Computed values

MgLuNi2P2 (P-3m1) by SevenNet-l3i5 (machine-learned potential) → bulk modulus K 104 GPa
Zr<sub>3</sub>RhFe<sub>2</sub>Al<sub>3</sub> (P-62m) by MACE-MPA-0 (machine-learned potential) → bulk modulus K 117 GPa
Bi<sub>12</sub>ZrO<sub>20</sub> (I23) by MACE-MPA-0 (machine-learned potential) → bulk modulus K 42 GPa
zinc blende MgSe by PET-MAD-S 1.6 (machine-learned potential) → bulk modulus K 47 GPa [measured: MgSe (Fm-3m): bulk modulus = 62.8 GPa (powder, energy-dispersive X-ray diffraction under pressure)]
MgMn<sub>3</sub>SSe<sub>3</sub> (P3m1) by GGA-PBEsol → bulk modulus K 53 GPa
TaPd (R-3m) by GGA-PBEsol → bulk modulus K 215 GPa
YAlO3 (R-3c) by MACE-MPA-0 (machine-learned potential) → bulk modulus K 193 GPa [measured: YAlO3 (Pnma): bulk modulus = 192 GPa]
HfTi<sub>2</sub>O<sub>6</sub> (C2/m) by SevenNet-l3i5 (machine-learned potential) → bulk modulus K 141 GPa